DFT results

According to PBEsol, CsYTeSe (R3m) has a lowest optical phonon at the zone centre (negative if imaginary) of 55.87 cm⁻¹, a mean electronic relative permittivity of 6.471, a long-wavelength refractive index (mean over directions) of 2.544 and a birefringence (extraordinary less ordinary index) of -0.280.
At the PBEsol level, HfPtSi (F-43m) shows a formation energy of -1.05 eV per atom.
At the HSE06 level, alpha-vanadium(V) oxide (Pmmn) (biaxially strained by -1.5% in the (100) plane) shows a calculated smallest direct gap of 3.675 eV. Experiment gives unstrained V2O5 (Pmmn) a smallest direct gap of 2.3 eV (powder, diffuse reflectance).
At the evGW0@PBEsol level, Sr₃SSe₂ (Immm) shows a calculated smallest direct gap of 4.166 eV.
According to r²SCAN, LiAgSe (F-43m) has a calculated band gap of 0.31 eV.
According to r²SCAN, In₄SbAsBi₂ (I-4) has a density of states within about 0.2 eV of the Fermi level of 0.022 states/eV per atom.
At the PBEsol level, BaAl₂Se₄ (Ama2) shows a lowest optical phonon at the zone centre (negative if imaginary) of -37.98 cm⁻¹, a mean electronic relative permittivity of 5.522 and a long-wavelength refractive index (mean over directions) of 2.350.
According to rVV10, MoI₆ (R-3) (pressure: 8 GPa) (remark: without LO-TO splitting) has a highest zone-center phonon of 183 cm⁻¹.
At the r²SCAN+D3(BJ)-ATM level, spinel zinc gallate (-1.5% [111] uniaxial strain) shows an energy relative to the unstrained cell of 2.156 meV/atom and a uniaxial stress, positive in tension of -4.461 GPa.
At the PET-OMAD-S (machine-learned potential) level, ordered Ba₀.₅Sr₀.₅Mg₂ (F-43m) shows a longitudinal speed of sound in a polycrystal of 3.592 km/s, a transverse speed of sound in a polycrystal of 1.967 km/s and an elastic Debye temperature of 206.5 K.
At the HISS level, InB3SbAs3 (Pm) shows a volume of 17.6 Å³ per atom.
At the PBEsol level, Ag₅Au (Pmmm) shows a formation energy of -0.03 eV per atom.
According to LDA, Y2Si3Al3 (Pmmm) (on the lattice of Y2Ga3Al3) has a density of states within about 0.2 eV of the Fermi level of 0.456 states/eV per atom.
According to HSE06, Hg₄Zn₂S₃Se₃ (P3m1) (biaxially strained by -2.25% in the (0001) plane) has a volume of 24.8 Å³ per atom.
At the SOGGA level, CaMgScIn (F-43m) shows a lowest optical phonon at the zone centre (negative if imaginary) of 127.8 cm⁻¹.
According to PET-OMat-S (machine-learned potential), Zn₂CdHgS₃Se (Amm2) has a volume of 24.1 Å³ per atom.